DFT results

* Sc₂YAlN₄ [Cm, #8]: PET-OMat-S (machine-learned potential) (remark: without LO-TO splitting) highest zone-center phonon frequency 630 cm-1
* Hf₂ZrNbO₈ [Pmm2, #25], -1% biaxial strain in the (001) plane: PET-OMat-S (machine-learned potential) volume 11 Å³/atom
* GaAlNP [P3m1, #156], -3% uniaxial strain along [11-20]: DFT (PBEsol) lowest optical phonon at the zone centre (negative if imaginary) 106.3 cm⁻¹
* NbNiAl2 [I4/mmm]: DFT (PBEsol) formation energy -0.2 eV/atom
* ordered Ba₀.₅Sr₀.₅Zr₀.₅Ti₀.₅O₃ [P4₂/mmc, #131]: DFT (PBEsol) mean electron effective mass 0.58 m_e
* TiNbO₄ [I4̄m2, #119], +3% uniaxial strain along [001]: DFT (PBEsol) volume 12 Å³/atom
* Mn [Im3̄m, #229], at 6 GPa: PET-OMat-S (machine-learned potential) volume 11 Å³/atom; vs experimental value: Mn (I-43m) at ambient pressure: volume 12.20 Å³/atom (diffraction)
* CaC2-type YC₂, +2% biaxial strain in the (100) plane: DFT (PBE) volume 14 Å³/atom; vs experimental value: unstrained YC2 (I4/mmm): volume 13.95 Å³/atom (diffraction)
* NbWMo2S8 [Pmm2], -1% uniaxial strain along [010]: GFN1-xTB (tight binding) density of states within about 0.4 eV of the Fermi level 0.320 states/eV per atom, energy relative to the unstrained cell 0.520 meV/atom, uniaxial stress, positive in tension -0.934 GPa
* GeZr₄O₁₀ [I4/mmm, #139]: WC calculated smallest direct gap 0.520 eV
* ordered MoSe₁.₅Te₀.₅ [P3m1, #156]: PBE+D3(BJ) (remark: doubtful) static dielectric constant 16
* Ga₃AsP₂O₁₂ [C2, #5], -0.8% biaxial strain in the (001) plane: r2SCAN meta-GGA volume 13 Å³/atom
* ordered Sr₀.₅Ca₀.₅AlO₃ [P4/mmm, #123], on the lattice of SrCaFe2O6: DFT (PBE) density of states within about 0.2 eV of the Fermi level 0.650 states/eV per atom
* Ag₂CuSn [P2₁/m, #11], +3% biaxial strain in the (100) plane: DFT-LDA volume 17 Å³/atom
* Cu2O [Pn-3m], +3% shear strain between [001] and [110]: r2SCAN+D4 (remark: doubtful) hole mass (harmonic mean over directions) 0.542 m_e; vs experimental value: unstrained Cu2O (Pn-3m): hole mass 0.58 m_e (cyclotron resonance)
* B₅NP₄ [Cm, #8], -3% uniaxial strain along [010]: DFT (PBEsol) mean electron effective mass 0.39 m_e
* Pb₂CGe [R3m, #160], +1.8% shear strain between [0001] and [1-100]: PET-OMAD-S (machine-learned potential) energy relative to the unstrained cell 0.606 meV/atom, shear stress 0.391 GPa
* TaZrTi₂Si₈ [Amm2, #38]: r2SCAN+SOC density of states within about 0.4 eV of the Fermi level 0.323 states/eV per atom
* Ag₃CuI₄ [P4̄3m, #215], +0.8% biaxial strain in the (110) plane: HSE03 calculated smallest direct gap 2.201 eV
* BaPbNb₂O₆ [Fm3̄m, #225]: DFT (PBEsol) density of states within about 0.2 eV of the Fermi level 0.317 states/eV per atom, shear modulus (Hill average) 66.30 GPa, Young's modulus (Hill average) 178.3 GPa, elastic constant C11 350.2 GPa, elastic constant C12 112.2 GPa, elastic constant C44 43.86 GPa
* Al4PAs3 [Pmm2]: PET-MAD-S 1.6+D3(BJ) (machine-learned potential) formation energy -0.6 eV/atom
* ordered Zn₀.₂₅Cd₀.₇₅Te [P4̄3m, #215], -2.4% uniaxial strain along [110]: DFT-LDA energy relative to the unstrained cell 3.036 meV/atom, uniaxial stress, positive in tension -1.197 GPa
* ordered GaP₀.₅As₀.₅ [R3m, #160], on the lattice of In2PAs: PBE0 calculated smallest direct gap 0.442 eV; vs experimental value: GaP0.5As0.5 (alloy, F-43m): smallest direct gap 2.04 eV (polycrystal, 1e+17 carriers per cm³, 300 K, electroreflectance)
* wurtzite InP [P6₃mc, #186]: DFT (PBE) calculated smallest direct gap 0.695 eV; vs experimental value: InP (P63mc): band gap 1.42 eV (nanostructure, 300 K, photoluminescence)